Computed values

[G0W0 with spin-orbit coupling] chalcopyrite LiGaTe2: calculated band gap = 2.71 eV [lab value: band gap 2.31 eV (chalcopyrite)]
[r2SCAN meta-GGA] Ti4AlGe6Si (I-4m2, tetragonal): calculated band gap = 0.00 eV
[HSE06 hybrid DFT] SrBe2N2 (I4/mcm, tetragonal): calculated band gap = 3.13 eV
[r2SCAN meta-GGA] LiBO2 (I-42d): calculated band gap = 8.14 eV [lab value: LiBO2 (P21/c): optical gap 7.56 eV (vacuum-UV transmission cutoff)]
[HSE06 hybrid DFT] Ag2CdGeTe2Se2 (C2): calculated band gap = 0.97 eV
[HSE06 hybrid DFT] TlMgF3 (Pm-3m, cubic): calculated band gap = 5.24 eV
[r2SCAN+U] spinel MnFe2O4 (Fd-3m, cubic): calculated band gap = 1.03 eV [lab value: MnFe2O4 (Fd-3m): band gap 1.5 eV (nanostructure, 6 nm, diffuse reflectance)]
[r2SCAN meta-GGA] Heusler GdAg2In: calculated band gap = 0.00 eV
[DD-RSH-CAM] α-B2O3 (P3121, trigonal): calculated band gap = 11.37 eV [lab value: band gap 9.0 eV (α, hexagonal)]
[r2SCAN+rVV10] AlSiCN (P3m1, trigonal): calculated band gap = 3.83 eV
[HSE06 hybrid DFT] Ba2As2Se5 (P21): calculated band gap = 1.65 eV [lab value: band gap 1.45 eV (monoclinic Ba2As2Se5 type, powder, diffuse reflectance)]
[HSE06 hybrid DFT] Ag3PS4 (Cm, monoclinic), nonmagnetic calculation: calculated band gap = 2.26 eV [lab value: Ag3PS4 (Pmn21): band gap 2.43 eV (powder, diffuse reflectance)]